formula  symmetry  system  method  remark  computed energy band gap [eV]  experiment
MgCdZn3O5  #160  -3% (10-10) biaxial strain  DFT-PBE  -  0.5  -
Cd2ZnSeTe2  #44  +3% (100) biaxial strain  HSE06@PBE  -  0.9  -
TiNb3Al2C2  #156  +2.4% (0001) biaxial strain  DFT-PBE  -  0.0  -
Li3Bi  #194  +1.6% uniaxial strain parallel to [11-20]  GW (G0W0 from PBE)  -  0.8  unstrained Li3Bi (Fm-3m): band gap 0.7 eV (thermal gap)
LiGaSiO4  C2/m  -  PBE0@PBE  -  6.2  -
orthorhombic GeS  Pnma  -  HSE06@PBE  doubtful: the k-points may have missed a band edge, or a crossing of bands  1.6  band gap 1.65 eV (orthorhombic, direct)
HfSn4S8Se2  #156  -  DFT-r2SCAN  -  0.9  -
In4Ga2PAs5  P3m1  at 3 GPa  DFT-r2SCAN  -  0.4  -
CaAl2ZrO6  #121  P = 5 GPa  DFT-PBE  -  2.8  -
WMoO6  #51  -  DFT-PBEsol  -  0.2  -
InAl2BN4  P3m1  -  B3LYP  -  2.8  -
alpha-SnS  #62  -1.5% (100) biaxial strain  DFT (LDA)  doubtful  0.4  unstrained SnS (orthorhombic, Pnma): band gap 1.07 eV (ceramic)
wurtzite ZnSe  -  -  DFT-PBEsol  -  1.1  band gap 2.8 eV (wurtzite)
CdZn2Sc2O6  #160  -  DFT-r2SCAN  -  1.6  -
Al2PSb  #160  -  DFT-PBEsol  -  0.4  -
ice VIII (H2O)  #141  (001) in-plane biaxial strain of +1%, no out-of-plane cell relaxation  DFT (LDA)  -  5.0  unstrained H2O (ice, P63/mmc): optical gap 7.4 eV (ultraviolet absorption edge)
CaH2O2  -  nanosheet, in-plane εxx = εyy = -1.5%  HSE06@PBE  -  5.4  -
spinel MgNi2O4  -  FM ordering  DFT-HSE06  -  0.0  -
wurtzite AlP  P63mc  -  DFT-HSE06  -  2.7  AlP (cubic, F-43m): band gap 2.42 eV
TaW3S8  Cm  +1% biaxial strain in the (100) plane  DFT-PBE  -  0.0  -
Pb2HfSnO6  #123  -  rSCAN  -  2.9  -
Sr2TiSnO6  P4/mmm  on the lattice of Sr2PbSnO6  rSCAN  -  1.8  -
Ge3P4  Fd-3m  -  DFT-HSE06  -  0.0  -
MgTiO3  #160  -  GW (G0W0 from LDA)  -  3.7  MgTiO3 (R-3): band gap 3.7 eV (298 K)
CaZnPt2F12  P-1  -  PBEsol0  -  5.1  -
Pb3Sn2S5  C2/m  +2.25% shear strain between [100] and [010]  DFT-r2SCAN  -  0.2  -
HfGeSi2O8  #47  -  HSE06@PBE  -  3.7  -
GeSnO3  #38  -  HSE06@PBE  -  2.1  -
β-cristobalite SiO2  #122  -  DFT (LDA)  -  5.5  SiO2 (phase not stated): band gap 9.0 eV (indirect)
Ba2TiPbO6  #38  -  DFT-PBEsol  doubtful  0.8  -
MgZnO2  #156  uniaxial [0001] strain of +3.6%, laterally clamped  GW (G0W0 from PBE)  -  3.2  Mg0.5Zn0.5O (alloy): band gap 4.5 eV (film)
HfSiS  P4/nmm  -  DFT-HSE06  -  0.0  band gap 0 eV (PbFCl-type tetragonal, metallic, no gap)